Q: What does DFT-HSE06 give for monoclinic ordered Cd₀.₅Zn₀.₅Se₀.₅Te₀.₅ [Cc]?
A: The calculated max. energy gap near E_F is 1.717 eV and the calculated HOMO-LUMO energy gap ΔE_HL is 1.717 eV.

Task: estimate the DFT-HSE06 result for P incorporated on the O sublattice (site 2 of 3) in hexagonal Ta₄SrO₁₁ [P6₃22] (on 1 of 22 sublattice sites).
Answer: calculated max. energy gap near E_F 1.930 eV, calculated HOMO-LUMO energy gap ΔE_HL 1.930 eV, total magnetic moment per cell 1 Bohr magnetons and maximum site-projected spin moment 0.513 Bohr magnetons

Task: estimate the TM result for monoclinic ordered Ga₇.₅Al₄.₅Se₆S₅P [Cm] (far configuration).
Answer: calculated max. energy gap near E_F 0.413 eV and calculated HOMO-LUMO energy gap ΔE_HL 0.000 eV

Measurements on undoped Bi2MoO6 (orthorhombic gamma phase (Aurivillius), Pca21) find a band gap of 2.73 eV (powder, UV-Vis diffuse reflectance).
Q: What does DFT-r2SCAN give for P substituting for Bi in Bi2MoO6 [P42/mnm] (1 in 8)?
A: The calculated max. energy gap near E_F is 1.071 eV and the calculated HOMO-LUMO energy gap ΔE_HL is 1.071 eV.

Task: estimate the DFT (LDA) result for a neutral I vacancy (next to 3 Sr) in a sheet of Sr2CaI6 (45-atom cell).
Answer: calculated max. energy gap near E_F 3.481 eV and calculated HOMO-LUMO energy gap ΔE_HL 0.000 eV

Task: estimate the DFT-HSE06 result for Sc incorporated on the Ba sublattice in scheelite-type barium tungstate [I4₁/a] (on 1 of 8 sublattice sites).
Answer: calculated max. energy gap near E_F 4.280 eV, calculated HOMO-LUMO energy gap ΔE_HL 0.995 eV, total magnetic moment per cell 1 Bohr magnetons and maximum site-projected spin moment 0.567 Bohr magnetons

Q: What does r2SCAN+rVV10 give for Te substituting for As in MgHgSi2As4 [I-4] (1 in 20)?
A: The calculated max. energy gap near E_F is 1.025 eV and the calculated HOMO-LUMO energy gap ΔE_HL is 0.000 eV.

Task: estimate the DFT-PBEsol result for trigonal Al₃GaIn₂P₆ [P3m1].
Answer: calculated max. energy gap near E_F 0.987 eV and calculated HOMO-LUMO energy gap ΔE_HL 0.987 eV

In experiments on undoped Mg2Ge (cubic, Fm-3m), the band gap is 0.55 eV.
Q: What does DFT-HSE06 give for Ti incorporated on the Mg sublattice in cubic magnesium germanide (on 1 of 32 sublattice sites) (remark: doubtful)?
A: The calculated max. energy gap near E_F is 0.208 eV.

Q: What does r2SCAN50 give for a neutral Ge-on-Sn antisite (site 5 of 6) in monoclinic ordered Sn₀.₆Ge₀.₂Si₀.₂ [Cm] (calculated in a cell of 30 atoms) (remark: doubtful)?
A: The calculated max. energy gap near E_F is 0.903 eV and the calculated HOMO-LUMO energy gap ΔE_HL is 0.903 eV.

Q: What does HSE06+D3(BJ) give for trigonal ordered Ga₀.₈₇₅Al₀.₁₂₅Te₀.₅Se₀.₅ [P3m1]?
A: The calculated max. energy gap near E_F is 0.903 eV and the calculated HOMO-LUMO energy gap ΔE_HL is 0.903 eV.

Q: What does DFT-r2SCAN give for F incorporated on the O sublattice (3-fold site) in monoclinic BiNa₂SbO₄ [C2] (on 1 of 16 sublattice sites)?
A: The calculated max. energy gap near E_F is 1.376 eV and the calculated HOMO-LUMO energy gap ΔE_HL is 0.000 eV.

Q: What does HSEsol give for a neutral Mg-on-Zn antisite (site 3 of 3) in MgZn5O6 [C2/m] (36-atom cell)?
A: The calculated max. energy gap near E_F is 3.180 eV and the calculated HOMO-LUMO energy gap ΔE_HL is 3.180 eV.

Experimentally, undoped MgTiO3 (R-3) has a band gap of 3.7 eV (298 K).
Task: estimate the DFT-HSE06 result for Er incorporated on the Mg sublattice in LiNbO3-type magnesium metatitanate (on 1 of 8 sublattice sites) (remark: doubtful).
Answer: calculated max. energy gap near E_F 2.170 eV

Q: What does TASK give for Pb substituting for In (6-fold site) in In2Ga2S3Te [Pm] (1 in 8) (remark: doubtful)?
A: The calculated max. energy gap near E_F is 0.645 eV.

Task: estimate the DFT-HSE06 result for Si substituting for Sn (5-fold site) in Sr4Sn4O11 [Pm] (1 in 8).
Answer: calculated max. energy gap near E_F 1.814 eV and calculated HOMO-LUMO energy gap ΔE_HL 1.814 eV

Q: What does DFT-HSE06 give for trigonal CdPb₂Se₂Te [P3̄m1]?
A: The calculated max. energy gap near E_F is 0.950 eV and the calculated HOMO-LUMO energy gap ΔE_HL is 0.950 eV.

Task: estimate the DFT-HSE06 result for a neutral Se-site vacancy (site 1 of 2) in orthorhombic ordered Cd₀.₄Hg₀.₆S₀.₆Se₀.₄ [Imm2] (calculated in a cell of 30 atoms).
Answer: calculated max. energy gap near E_F 1.443 eV and calculated HOMO-LUMO energy gap ΔE_HL 1.443 eV

Experiment gives undoped ZnTe (phase not stated) a band gap of 2.26 eV (300 K, direct; zincblende and wurtzite not distinguished).
Q: What does DD-r2SCANH give for In substituting for Zn (site 1 of 2) in ZnTe [Pmmn] (1 in 12)?
A: The calculated max. energy gap near E_F is 1.347 eV and the calculated HOMO-LUMO energy gap ΔE_HL is 0.000 eV.

Q: What does DFT-HSE06 give for Bi incorporated on the Mn sublattice in A-site-ordered perovskite Mn₄Cu₃CaO₁₂ (on 1 of 8 sublattice sites) (remark: doubtful)?
A: The calculated max. energy gap near E_F is 0.850 eV, the calculated HOMO-LUMO energy gap ΔE_HL is 0.000 eV, the total magnetic moment per cell is 16 Bohr magnetons and the maximum site-projected spin moment is 3.170 Bohr magnetons.

Q: What does PBEsol+D3(BJ) give for a neutral Na-site vacancy (site 2 of 2) in rhombohedral InNa₃Cl₆ [R3̄] (calculated in a cell of 30 atoms)?
A: The calculated max. energy gap near E_F is 3.436 eV and the calculated HOMO-LUMO energy gap ΔE_HL is 0.000 eV.

Task: estimate the DFT-PBEsol result for InGa4BP6 [P1].
Answer: calculated max. energy gap near E_F 0.534 eV and calculated HOMO-LUMO energy gap ΔE_HL 0.534 eV

Task: estimate the optB86b-vdW result for a neutral Cd-site vacancy (next to 2 S and 2 Se) in orthorhombic Zn₄Cd₂S₃Se₃ [Pmm2] (calculated in a cell of 24 atoms).
Answer: calculated max. energy gap near E_F 1.274 eV and calculated HOMO-LUMO energy gap ΔE_HL 0.000 eV

Task: estimate the HSE06+D3(BJ) result for I incorporated on the Te sublattice (next to 2 Hf and 1 Zr) in monoclinic ordered Hf₀.₇₅Zr₀.₂₅S₁.₂₅Te₀.₇₅ [Pm] (on 1 of 6 sublattice sites).
Answer: calculated max. energy gap near E_F 0.256 eV and calculated HOMO-LUMO energy gap ΔE_HL 0.000 eV

Q: What does DFT-HSE06 give for Sb substituting for Si in ZnIn6SiN8 [P-42m] (1 in 4) (remark: doubtful: the moment doesn't fit the electron count, so bands are partly filled on this k-mesh)?
A: The calculated max. energy gap near E_F is 0.564 eV, the calculated HOMO-LUMO energy gap ΔE_HL is 0.000 eV, the total magnetic moment per cell is 0.502 Bohr magnetons and the maximum site-projected spin moment is 0.025 Bohr magnetons.

Q: What does DFT-HSE06 give for InGa4AlSb6 [P2]?
A: The calculated max. energy gap near E_F is 0.815 eV and the calculated HOMO-LUMO energy gap ΔE_HL is 0.815 eV.

Q: What does WC give for Zn incorporated on the Ag sublattice in triclinic AgC₂N₂H₄S [P1̄] (on 1 of 6 sublattice sites)?
A: The calculated max. energy gap near E_F is 2.022 eV and the calculated HOMO-LUMO energy gap ΔE_HL is 0.343 eV.

Task: estimate the TM result for monoclinic Al₆P₃AsSb₂ [Pm].
Answer: calculated max. energy gap near E_F 0.689 eV and calculated HOMO-LUMO energy gap ΔE_HL 0.689 eV

Q: What does DFT-HSE06 give for rhombohedral SnCdPb₂Se₄ [R3̄m]?
A: The calculated max. energy gap near E_F is 0.612 eV and the calculated HOMO-LUMO energy gap ΔE_HL is 0.612 eV.

Q: What does DD-r2SCANH give for a neutral Te vacancy in Cd4Se3Te [P-4m2] (32-atom cell) (remark: doubtful)?
A: The calculated max. energy gap near E_F is 1.825 eV and the calculated HOMO-LUMO energy gap ΔE_HL is 1.825 eV.

Task: estimate the B3LYP result for K2BC3N3 [Fdd2].
Answer: calculated max. energy gap near E_F 4.319 eV and calculated HOMO-LUMO energy gap ΔE_HL 3.914 eV

Q: What does r2SCANh give for Zn incorporated on the Hg sublattice (site 1 of 4) in monoclinic Hg₄Cd₃Te₇ [Cm] (on 1 of 8 sublattice sites)?
A: The calculated max. energy gap near E_F is 0.755 eV and the calculated HOMO-LUMO energy gap ΔE_HL is 0.755 eV.